- CdI2-type Cl2Ti: HSE06+D3 computed E_g (direct) 2.66 eV, density 3.05 g/cm³ [observed: density = 3.13 g/cm³ (298 K)]
- Ba2C3 [I-43d]: DFT-r2SCAN ΔE_f -0.09 eV per atom
- BaZrN2 [P4/nmm]: DFT-HSE06 computed band gap E_g 2.10 eV [observed: band gap = 1.97 eV (polycrystal, optical absorption edge)]
- intermetallic Pd2CuZn2Al [Pmc2_1]: DFT-r2SCAN volume per atom 13.6 Å³/atom
- indium sulfide InS [C2/m]: TASK computed band gap E_g 2.17 eV [observed: InS (β, orthorhombic, Pnnm): band gap = 2.07 eV (indirect)]
- H2PPd6 [Cmcm]: DFT-r2SCAN net magnetic moment μ 0.00 μB per atom
- cobalt phosphide Co3P [P4/nmm], (101)-oriented surface: DFT-PBEsol work function φ 4.72 eV
- Ac2S2Te3 [Cmmm]: DFT-r2SCAN ħω_p,a 7.19 eV, b-axis plasma energy ħω_p 0.13 eV, ħω_p,c 7.11 eV